DFT results

Crystal; Symmetry; Case; Theory; Remark; ΔHf [eV/atom]; observed
HfZrO4; R-3m; -; MACE-MPA-0 (machine-learned potential); -; -3.56; -
Sn2PbSi5; Pm; -; r²SCAN; doubtful: it includes the strain energy of another functional's geometry; 0.21; -
ScLuTa2O8; P2; -; MACE-MPA-0 (machine-learned potential); -; -3.42; -
Ag3Zn3Si2; Pmm2; -; PBEsol; doubtful: it includes the strain energy of another functional's geometry; 0.15; -
Sr4SiIBr3; P-43m; -; LDA; -; -1.45; -
ordered GaP0.6As0.4; R3m; -; PET-MAD-S 1.6 (machine-learned potential); -; -0.48; -
ordered Hf0.5Zr0.5SSe; P-3m1; -; optB88-vdW; doubtful: it includes the strain energy of another functional's geometry; -1.66; -
ordered Hf0.5Ti0.5Si; Cmmm; -; PBEsol; -; -0.55; -
SnAu; P6_3/mmc; -; WC; -; -0.06; formation enthalpy -30.5 kJ/mol, or -0.158 eV per atom (at 273 K, by metal solution calorimetry)
LuFe6Ge3Si3; P-6m2; -; PBEsol; -; -0.48; -
TmGd2Pd4Ge4; Immm; -; PBE+U; -; -0.85; -
CPb2O6; C2; -; MACE-MPA-0+D3(BJ) (machine-learned potential); -; -1.07; -
β-Si3N4; P6_3/m; P63 before optimization; PBE+D2; doubtful: it includes the strain energy of another functional's geometry; -1.20; formation enthalpy -828 kJ/mol (powder, 298.15 K, fluorine combustion calorimetry)
TlSr2AsCl2; P-6m2; -; r²SCAN; -; -1.60; -
NiAs-type CrTe; P6_3/mmc; -; PBE; -; -0.03; -
PtNiAlAs; Pmn21; -; rSCAN; doubtful: it includes the strain energy of another functional's geometry; -0.50; -
LaPdCu4; R3m; -; PBEsol; -; -0.24; -
Fe7Co5Ni2; Cmmm; -; PBE; -; -0.02; -
VSn2S2Se4; Cm; -; PBE+D3(BJ); -; -0.46; -
LaVO3; Pnma; -; PBEsol; -; -3.04; -
Mg3Zn4O7; R3m; 14% unlike-species pairs, R3m ordering; PBE; -; -1.95; -
In4GaBAs6; Cm; -; LDA; -; -0.05; -
W2Mo5N7; P-6m2; -; PET-OMat-S (machine-learned potential); -; -0.35; -
Pd3CuSn4; P-3m1; -; PBEsol; -; -0.45; -
TmNi4B; P6/mmm; -; PBE; -; -0.51; -
Ti3Nb2CN4; R3m; -; PBEsol; -; -1.47; -
ordered KTa0.5Nb0.5O3; Fm-3m; -; PBE; -; -2.61; -
A15 Cr3Pt; Pm-3n; started as Pm-3n; AM05; doubtful: it includes the strain energy of another functional's geometry; -0.02; -
EuNiPdAl9; P-6m2; -; PBEsol; -; -0.38; -
MgAgAs-type ScAuSn; -; -; r²SCAN; -; -0.87; -
CoFe2Ni; P4/mmm; -; MACE-MPA-0 (machine-learned potential); -; 0.00; -
Lu4Mn3O12; I4/mmm; -; PBE+U; -; -2.82; -